DFT results

With HSE06, we obtain for orthorhombic BPO4 (boron orthophosphate) in C222_1, orthorhombic a cell volume per atom of 10.5 Å³ per atom. In the lab, BPO4 (P3121) shows a volume of 9.48 Å³/atom (diffraction).
With r2SCAN, we obtain for tetragonal MgSe (magnesium selenide) in P4_2/mnm, tetragonal a computed bandgap of 3.29 eV. In the lab, MgSe (zincblende, F-43m) shows a band gap of 4.0 eV.
With r2SCAN, we obtain for Li6YBi3 in P-3m1 a heat of formation of -0.68 eV per atom.
With HSE06, we obtain for Li4VO4F in Cc a computed direct gap E_g^dir of 5.82 eV.
Calculations on hexagonal AsGe2Mn3Nb3 in P-62m, hexagonal with PBE yield a mass per unit volume of 8.25 g/cc, a decomposition energy (negative if stable) of 1 meV/atom, an atomization energy per atom of 5.19 eV per atom and a total DOS at the Fermi energy of 0.54 per eV per atom.
Calculations on tetragonal Ca5Mn2Sn2Te3 in I4/mmm, tetragonal with r2SCAN yield a net magnetization of 0.00 μB/atom.
With r2SCAN, we obtain for LiV3O2N2 in P63/mmc a cell volume per atom of 8.3 Å³ per atom.
Calculations on orthorhombic RhAs (rhodium monoarsenide) in Pnma, orthorhombic with PBE yield a heat of formation of -0.47 eV per atom.